Calculations on an atomically thin sheet of 2H-WS2 in P63/mmc (1-layer) with HSE06@PBE yield an ionisation energy of 5.9 eV. When WS2 (R3m) is measured, the ionisation energy is 5.74 eV (film, 1 layer). With DFT (PBEsol), we obtain for Pb4SnSe5(010) in R-3m (thickness t = 4.3 Å) an ionisation energy of 4.7 eV. Calculations on Ta2O5(010) in Pmmn (thickness t = 13.0 Å) with DFT (PBEsol) yield an ionisation energy of 5.6 eV. Calculations on an atomically thin sheet of Bi6Sb2Se7S5 with DFT (r2SCAN) (remark: doubtful) yield an ionisation energy of 6.1 eV.